Computed values

Formula  Symmetry  Case  Functional  Remark  Result  measured
Tb3InC  Pm-3m, No. 221  -  DFT (r2SCAN)  4f levels left out  calculated bandgap 0.00 eV  -
BaCu3O4  Cmmm  -  r²SCAN+U, with HSE06's ε∞  -  static relative permittivity 9.3  -
cubic carnegieite NaAlSiO4  -  -  DFT (r2SCAN)  -  formation energy from the elements -2.96 eV/atom  Na2Al2Si2O8 (phase not stated): formation enthalpy -4163.5 kJ/mol (298 K)
Al2MoO6  P42/mnm  -  DFT (r2SCAN)  -  density 4.74 g/cm³; formation energy with respect to competing phases 58 meV/atom; atomization energy per atom 6.03 eV/atom  -
alpha-GaO(OH)  -  -  hybrid DFT (HSE06)  -  calculated direct gap Eg^dir 5.56 eV  GaO(OH) (Pnma): band gap 4.9 eV (nanostructure, UV-vis absorption)
calcium ferrite-type SrIn2O4(0 0 1)  -  -  DFT (r2SCAN)  -  molecular H2 adsorption energy (DFT, r2SCAN) -0.17 eV  -
Cu2SnSe2S  Cc, No. 9  -  r²SCAN+rVV10  -  rigidity modulus 26 GPa; Young modulus 69 GPa  -
Ga7AlAs8(1 1 0)  F-43m, No. 216  -  r²SCAN+rVV10  -  electron affinity at the semilocal level 3.88 eV; ionization potential (semilocal DFT) 5.19 eV  -
Li6CdBi5  P2/m, No. 10  -  r²SCAN+rVV10  -  cell volume per atom 22.7 Å³/atom  -
α-SrAl2O4  -  Li interstitial (Li_i)  DFT (r2SCAN)  may include the filling of a band  Li binding energy (one added atom) -1.15 eV; insertion voltage for a single Li atom -1.15 V  -
Fe2Co3Si  Cmmm, No. 65  -  DFT (r2SCAN)  -  bulk modulus 209 GPa  -
TiNbOs(1 5 0)  Cmcm, No. 63  -  DFT (r2SCAN)  -  surface energy 2.87 J/m²  -
27R-SiC  R3m  -  hybrid DFT (HSE06)  -  calculated bandgap 2.92 eV  SiC (4H, P63mc): band gap 3.2 eV (indirect)
garnet-type Ca3In2Ge3O12  -  -  hybrid DFT (HSE06)  -  calculated direct gap Eg^dir 4.60 eV  -
columbite CaNb2O6  -  -  r²SCAN+rVV10  -  rigidity modulus 59 GPa; Young modulus 150 GPa  -
AgTaF6  Fm-3m, No. 225  -  r²SCAN+rVV10  -  magnetic moment 0.00 μB per atom  -